First-principles data

formula; symmetry; case; experiment; method; remark; result
PtPd3Fe4; I4/mmm, tetragonal; spins alternating (110) planes; -; rMS-RPBEl; -; "density of states within about 0.4 eV of the Fermi level 0.802 states/eV per atom; largest spin moment on one atom 3.108 μB"
Na2SrSe2; P-3m1, trigonal; -1% biaxial strain in the (11-20) plane; -; r²SCAN; doubtful: two programs disagree under PBEsol; hole mass (harmonic mean over directions) 0.750 m_e
Hf5Cd4Al; P4/mmm; -; -; HSE; -; volume 20.6 Å³/atom
LaAu2Li2; I4/mmm, tetragonal; -0.8% biaxial strain in the (001) plane; -; r²SCAN; -; volume 21.0 Å³/atom
TaSb2PO10; Fmmm; at 8 GPa; -; HSE06@PBE; -; theoretical band gap 4.00 eV
ScNbMnFe; P4/nmm, tetragonal; -; -; GGA-PBEsol; -; "density 7.235 g/cm³; mean distance to the nearest neighbour 2.609 Å"
HfAgF6; I4/mmm, tetragonal; -; -; GGA-PBEsol; -; volume 18.2 Å³/atom
Sc2Cu2GeSiSb2; P-4m2, tetragonal; -; -; PET-OMat-S (machine-learned potential); -; bulk modulus 83 GPa
C10H4F2O2Se; Pnma, orthorhombic; -; -; r2SCAN+rVV10; -; volume 11.2 Å³/atom
YAu2Ga2; P4/nmm; on the lattice of YCu2Ga2; -; GGA-PBEsol; doubtful; density of states within about 0.2 eV of the Fermi level 0.420 states/eV per atom
KV2S2O; P4/mmm, tetragonal; -; -; r²SCAN; -; magnetic moment 0.00 μB/atom
Co2NiAl2; R3m, rhombohedral; -; -; MN15-L; -; magnetic moment 0.64 μB/atom
NbV2C2; R-3m, rhombohedral; -; -; PET-OMAD-S (machine-learned potential); -; formation energy -0.55 eV/atom
YLuFe2In4; Amm2; -; -; r²SCAN; -; magnetic moment 0.56 μB/atom
NiCr2S4; C2/m; -; ordered moment = 1.57 μB (for Cr, 1.8 K, powder neutron diffraction); DFT-LDA; -; "density of states within about 0.2 eV of the Fermi level 0.625 states/eV per atom; spin polarisation near the Fermi level 40.89 %; largest spin moment on one atom 2.122 μB"
CoNi7Si2; I4/mmm; -; -; PBEsol+SOC; not the ground state; magnetic moment 0.31 μB/atom
PbGeBr4; C2/m; -; -; r2SCAN+rVV10; -; electron effective mass 0.39 m_e
titanium(IV) carbide; P-6m2, hexagonal; on the lattice of WC; -; HISS; -; theoretical band gap 0.00 eV
KRuS3; R-3m; -; -; rVV10; doubtful: the cells may differ in a second way, such as a distortion that only some of them made, so their differences needn't come from the stated change; "reflectance at 589 nm 33.20 %; refractive index at 589 nm 2.538; extinction coefficient at 589 nm 1.637; refractive index at 193 nm 1.752; extinction coefficient at 193 nm 1.135"
Sn3As2Se6; P-3, trigonal; -; -; r²SCAN; -; volume 28.5 Å³/atom
ZrIrCuAl; F-43m, cubic; -; -; r²SCAN; -; "lattice constant a 6.287 Å; density 9.994 g/cm³; mean distance to the nearest neighbour 2.723 Å"
MoSeTe; C2/m; -; -; rVV10; without LO-TO splitting; highest zone-center phonon 263 cm-1
V2Pt3; Immm, orthorhombic; at 4.5 GPa; -; BEEF-vdW; -; volume 14.4 Å³/atom
TaNbPd3; P4mm, tetragonal; -; -; OFR2; doubtful: it includes the strain energy of another functional's geometry; formation energy -0.37 eV/atom
A15 V3Si; Pm-3n; +2.25% shear strain between [110] and [001]; unstrained V3Si (Pm-3n): band gap = 0 eV (a metal, no gap); r²SCAN; -; theoretical band gap 0.00 eV
Hf2CSe; P63/mmc; +2.4% biaxial strain in the (0001) plane; unstrained Hf2CSe (P63/mmc): a = 3.42 Å (powder, 303 K, X-ray diffraction); r²SCAN; -; "lattice constant a 3.512 Å; lattice constant c 12.22 Å; density 11.40 g/cm³; mean distance to the nearest neighbour 2.443 Å; shortest distance from Se to its first shell of neighbours 2.784 Å; longest distance from Se to its first shell of neighbours 2.784 Å"
YbFe2Ge2; I4/mmm, tetragonal; spins alternating (110) planes; -; PBEsol+SOC; 4f moments left out; "density of states within about 0.4 eV of the Fermi level 0.899 states/eV per atom; largest spin moment on one atom 1.675 μB; largest orbital moment on one atom, in size 0.076 μB"
Sr2Ni4Si3; I-4m2, tetragonal; -; -; DFT-LDA; -; magnetic moment 0.05 μB/atom
Pt4Ag2InGa; P4/mmm, tetragonal; -1% biaxial strain in the (001) plane; -; GGA-PBEsol; -; volume 15.7 Å³/atom
Ti6Nb3FeRu2; Cmmm; -4.5% uniaxial strain along [100]; -; MS1; -; density of states within about 0.4 eV of the Fermi level 0.788 states/eV per atom
C10H6Se2; P-1; +1% biaxial strain in the (001) plane; -; HSE06+D3; -; longest distance from C to its first shell of neighbours 1.437 Å
CmCl3; P63/m; -; -; GGA-PBEsol; -; magnetic moment 1.75 μB/atom